Calculated properties

## vanadium diselenide, 2D form, uniaxially strained by +0.5% along a shortest lattice vector
DFT (PBEsol) results
remark: not the ground state; doubtful
near-Fermi-level density of states (DOS, window half-width ≈ 0.2 eV): 0.719 states/eV per atom
spin polarisation of the electronic states near the Fermi level: -11.26 %
largest local spin magnetic moment μ<sub>spin</sub>: 0.276 μ_B

## CuO (F-43m)
DFT (r2SCAN) results
near-Fermi-level density of states (DOS, window half-width ≈ 0.2 eV): 1.129 states/eV per atom
average electron speed at the Fermi level: 2.874 10⁵ m/s
polycrystalline shear modulus in the Voigt-Reuss-Hill approximation: 18.43 GPa
Young's modulus (Voigt–Reuss–Hill average): 53.24 GPa
elastic constant C<sub>11</sub>: 167.8 GPa
elastic constant C<sub>12</sub>: 154.8 GPa
lab value: CuO (C2/c): shear modulus = 47 GPa (polycrystal, measured elastic data extrapolated to full density), Young's modulus = 125 GPa (polycrystal, measured elastic data extrapolated to full density)

## FeNiB (Ima2)
SCAN results
near-Fermi-level density of states (DOS, window half-width ≈ 0.2 eV): 0.515 states/eV per atom
spin polarisation of the electronic states near the Fermi level: -58.82 %
largest local spin magnetic moment μ<sub>spin</sub>: 2.480 μ_B

## La4Bi2O3 (P-6m2)
DFT (PBE) results
remark: doubtful
near-Fermi-level density of states (DOS, window half-width ≈ 0.2 eV): 0.118 states/eV per atom

## IrO2 (P42/mnm)
DFT (PBEsol) results
near-Fermi-level density of states (DOS, window half-width ≈ 0.2 eV): 0.467 states/eV per atom

## Bi2 Fe1 O6 Ru1 (R3), +2.25% shear deformation between [1-100] and [0001]
DFT (PBEsol) results
near-Fermi-level density of states (DOS, window half-width ≈ 0.2 eV): 0.693 states/eV per atom
spin polarisation of the electronic states near the Fermi level: 14.82 %
largest local spin magnetic moment μ<sub>spin</sub>: 3.593 μ_B
energy relative to the unstrained structure: 0.872 meV atom⁻¹
σ<sub>shear</sub>: 1.016 GPa

## lanthanum ferrite (R-3c), P = 3 GPa
DFT (PBE) results
near-Fermi-level density of states (DOS, window half-width ≈ 0.2 eV): 0.559 states/eV per atom
spin polarisation of the electronic states near the Fermi level: -60.07 %
largest local spin magnetic moment μ<sub>spin</sub>: 2.454 μ_B
lab value: LaFeO3 (orthorhombic perovskite, Pnma) at ambient pressure: ordered moment = 4.6 μB (for Fe)

## La1 Pd5 (P6/mmm)
DFT (PBE) results
near-Fermi-level density of states (DOS, window half-width ≈ 0.2 eV): 0.850 states/eV per atom